Calculated properties

r2SCAN+D3(BJ) predicts that cesium uranate in No. 139 (+1.5% biaxial strain in the (001) plane) has an ε_s of 13.1. Measurements on LiBC (P63/mmc) find a static permittivity of 15 (Lorentz-oscillator fit of infrared reflectivity). GGA-PBEsol gives lithium borocarbide in No. 194 an ε_s of 17.2. GGA-PBEsol predicts that InAlS3 in No. 161 (+2% biaxial strain in the (0001) plane, other dimensions held) has an ε_s of 20.2. GGA-PBEsol predicts that ordered AlAs0.2Sb0.8 in No. 82 has an ε_s of 13.1.